Calculated properties

compound; space group; case; functional; remark; result; observed
AlSe (aluminium monoselenide); C2/m, monoclinic; -; rev-vdW-DF2; -; volume 25.7 Å³/atom; -
HfWSe2Te2; P-6m2, hexagonal; with the lattice vectors of WMoSe2Te2; rev-vdW-DF2; -; density of states within about 0.2 eV of the Fermi level 0.688 states/eV per atom; -
Ti3TaSi4; Pmmm, orthorhombic; +1.6% (001) biaxial strain, out-of-plane dimension fixed; DFT (r2SCAN); -; "density of states within about 0.2 eV of the Fermi level 0.577 states/eV per atom; energy relative to the unstrained cell 6.298 meV/atom; mean in-plane stress, positive in tension 4.467 GPa"; -
cubic BaZrO3; Pm-3m; -; DFT (PBE); -; formation energy -3.29 eV/atom; formation enthalpy = -1780 kJ/mol (298 K, Barin's thermochemical tables)
Cd2SSe; R3m, rhombohedral; -; DFT (PBE); -; volume 27.9 Å³/atom; -
HfZr3CN3; P3m1; -; SevenNet-0 (machine-learned potential); -; volume 12.4 Å³/atom; -
GeSi3O8; C2/m, monoclinic; -; DFT-LDA; -; hole mass (harmonic mean over directions) 1.242 m_e; -
orthorhombic SnTi3; -; (010) biaxial strain, ε = +2%; DFT (PBE); -; "longest distance from Ti to its first shell of neighbours 2.985 Å; strain normal to the (010) plane -2.986 %"; -
Fe14Cr3Dy2P3; R-3m, rhombohedral; -; DFT (PBE); -; "lattice constant a 9.060 Å; lattice constant c 12.93 Å"; -
Ti3ZrO8; P2, monoclinic; -; PBEsol+U; -; hole mass (harmonic mean over directions) 2.099 m_e; -
PtSr2SO6; I4/m, tetragonal; -; DFT (PBE); -; volume 12.3 Å³/atom; -
AgAlTe2 (silver aluminum ditelluride); P3m1, trigonal; -; DFT (r2SCAN); -; density of states within about 0.2 eV of the Fermi level 0.102 states/eV per atom; -
NbTa2MoC4; Pmm2, orthorhombic; at 5 GPa; DFT (PBEsol); -; volume 10.8 Å³/atom; -
B1 indium mononitride; -; -; DFT (r2SCAN); -; bulk modulus 186 GPa; bulk modulus = 170 GPa (rocksalt)
MoW3S8; Imm2, orthorhombic; (010) biaxial strain, ε = +2.25%; PET-OMAD-S+D3(BJ) (machine-learned potential); -; volume 17.1 Å³/atom; -
Y5LaO9; Cm, monoclinic; (001) biaxial strain, ε = +0.8%; DFT-LDA; -; calculated band gap 3.74 eV; -
RhRu5; C2/m, monoclinic; (001) biaxial strain, ε = +2.4%; DFT (PBEsol); -; volume 13.9 Å³/atom; -
CoCaKF6; P1, triclinic; -; DFT (r2SCAN); -; magnetic moment 0.44 μB/atom; -
Pb2CuZr; P4/nmm, tetragonal; -; DFT (PBE); -; "density of states within about 0.2 eV of the Fermi level 0.544 states/eV per atom; shear modulus (Hill average) 25.98 GPa; Young's modulus (Hill average) 70.03 GPa; elastic constant C11 115.1 GPa; elastic constant C12 60.01 GPa; elastic constant C13 56.60 GPa"; -
elpasolite caesium silver antimony chloride; -; (001) biaxial strain, ε = -1.5%; DFT (PBE); -; volume 31.5 Å³/atom; unstrained Cs2AgSbCl6 (Fm-3m): volume = 30.32 Å³/atom (213 K, diffraction)
CuTe (cupric telluride); -; freestanding sheet; DFT (PBE); -; lowest optical phonon at the zone centre (negative if imaginary) 66.46 cm⁻¹; -
L12-ordered PtFe3; -; -; MACE-MPA-0 (machine-learned potential); -; volume 13.1 Å³/atom; volume = 14.49 Å³/atom (diffraction)
CuCo4AlSe8; F-43m; -; PET-OMat-S (machine-learned potential); -; volume 18.6 Å³/atom; -
TaAsCl; R3m, rhombohedral; at 1 GPa; PBE+D3(BJ); -; volume 18.9 Å³/atom; -
V6Na2O13; C2/m, monoclinic; -; PBE+U; -; "lattice constant a 12.17 Å; lattice constant b 3.771 Å; lattice constant c 10.91 Å; β of the conventional cell 99.30 °"; -
MgTiO3 (magnesium titanium trioxide); P4mm, tetragonal; -; LDA+U; -; electron effective mass 0.53 m_e; -
Pd2NiTi3Ge3; Amm2, orthorhombic; -; MACE-MPA-0 (machine-learned potential); -; "shear modulus (Hill average) 65.25 GPa; Young's modulus (Hill average) 170.4 GPa"; -
GaIn4Sb5; Imm2, orthorhombic; -; PET-OMAD-S (machine-learned potential); -; lowest optical phonon at the zone centre (negative if imaginary) 34.05 cm⁻¹; -
Pb2FeTaO6 (lead ferrotantalate); Pmm2, orthorhombic; (010) biaxial strain, ε = -1%; DFT (PBEsol); not the ground state; "density of states within about 0.2 eV of the Fermi level 0.266 states/eV per atom; spin polarisation near the Fermi level -55.04 %; largest spin moment on one atom 3.438 μB"; unstrained Pb2FeTaO6 (alloy, R3m): ordered moment = 3.08 μB (for Fe, 10 K, neutron powder diffraction)
CSiO4; P-3m1, trigonal; -; SevenNet-l3i5 (machine-learned potential); -; volume 14.1 Å³/atom; -
NaNbS2; P63/mmc; -; DFT (r2SCAN); -; hole mass (harmonic mean over directions) 0.633 m_e; -
zinc-blende indium monophosphide; F-43m, cubic; under +1.2% shear between [110] and [001]; DFT (r2SCAN); -; "energy relative to the unstrained cell 0.531 meV/atom; shear stress 0.550 GPa"; -